Simulation summary

| crystal | space group | functional | formation energy from the elements [eV per atom] | lab value |
|---|---|---|---|---|
| triclinic TlInGe$_2$Br$_8$ | P$\bar{1}$, No. 2 | r2SCAN+rVV10 | -0.7 | - |
| WMoCr | P3m1 | r2SCAN | 0.1 | - |
| tetragonal ordered Hf$_{0.5}$Zr$_{0.5}$Rh$_3$ | P4/mmm, No. 123 | r2SCAN | -0.8 | - |
| MnPt5Sn | P4/mmm | r2SCAN | -0.5 | - |
| tetragonal V$_2$Ni$_9$Sn | P4/mmm, No. 123 | r2SCAN | -0.2 | - |
| Ti3Nb2Ge4 | Pnma | r2SCAN | -0.7 | - |
| monoclinic CaBi$_2$RhO$_6$ | P2$_1$/c, No. 14 | r2SCAN | -1.6 | - |
| monoclinic KSrFeCl$_5$ | C2/c, No. 15 | r2SCAN+U+rVV10 | -2.0 | - |
| tetragonal Ca$_2$Pd$_5$P$_2$ | P4/mmm, No. 123 | r2SCAN | -0.9 | - |
| tetragonal Ca$_2$Ni$_3$IrAs$_4$ | P$\bar{4}$m2, No. 115 | r2SCAN | -0.7 | - |
| orthorhombic Li$_3$AlGeO$_5$ | Pna2$_1$, No. 33 | r2SCAN | -2.5 | - |
| orthorhombic Tl$_2$VIBr$_5$ | Imm2, No. 44 | r2SCAN+U+rVV10 | -0.8 | - |
| orthorhombic Sc$_3$Zn$_3$In$_2$ | Cmcm, No. 63 | r2SCAN | -0.4 | - |
| Na2UPuTe4 | P2/m | r2SCAN+rVV10 | -1.3 | - |
| triclinic CsMn$_2$P$_6$O$_{18}$ | P$\bar{1}$, No. 2 | r2SCAN+U | -2.4 | - |
| tetragonal CuMnIn$_2$Se$_4$ | I$\bar{4}$2m, No. 121 | r2SCAN+rVV10 | -0.5 | - |
| Sr2Pt2Sn3 | C2/m | r2SCAN | -0.7 | - |
| LaPtCuGe2 | I-4m2 | r2SCAN | -0.8 | - |
| SrMgAl2Ge2 | P-3m1 | r2SCAN | -0.3 | - |
| ScMg5Pt6 | Cmmm | r2SCAN | -1.0 | - |
| rhombohedral HoOF | - | r2SCAN | -4.3 | formation enthalpy -1220 kJ/mol (powder, 298 K, oxide melt drop solution calorimetry) |
| trigonal K$_3$CaMn$_2$Br$_9$ | P$\bar{3}$m1, No. 164 | r2SCAN+U+rVV10 | -1.7 | - |
| tetragonal FePdPtCu | I$\bar{4}$m2, No. 119 | r2SCAN | -0.3 | - |
| trigonal CsRbNpCl$_6$ | P$\bar{3}$1c, No. 163 | r2SCAN+rVV10 | -2.3 | - |
| orthorhombic AgSn$_5$ | Cmmm, No. 65 | r2SCAN | 0.2 | - |
| Mg5Pd3 | P-62m | r2SCAN | -0.5 | - |
| orthorhombic AlCl2F | #71 | r2SCAN+rVV10 | -2.5 | - |
| monoclinic C$_8$H$_{15}$NO$_6$ | P2$_1$, No. 4 | r2SCAN+rVV10 | -0.5 | - |
| monoclinic MgGa$_6$Sn$_2$ | C2/m, No. 12 | r2SCAN | 0.1 | - |
| Bi2O3 | P42/nmc | r2SCAN | -1.3 | Bi2O3 (monoclinic, P21/c): formation enthalpy -574 kJ/mol (298 K) |
| Mg2Au4Sn | C2/m | r2SCAN | -0.4 | - |
| rhombohedral Ca$_3$MnI$_8$ | R$\bar{3}$m, No. 166 | r2SCAN+U+rVV10 | -1.6 | - |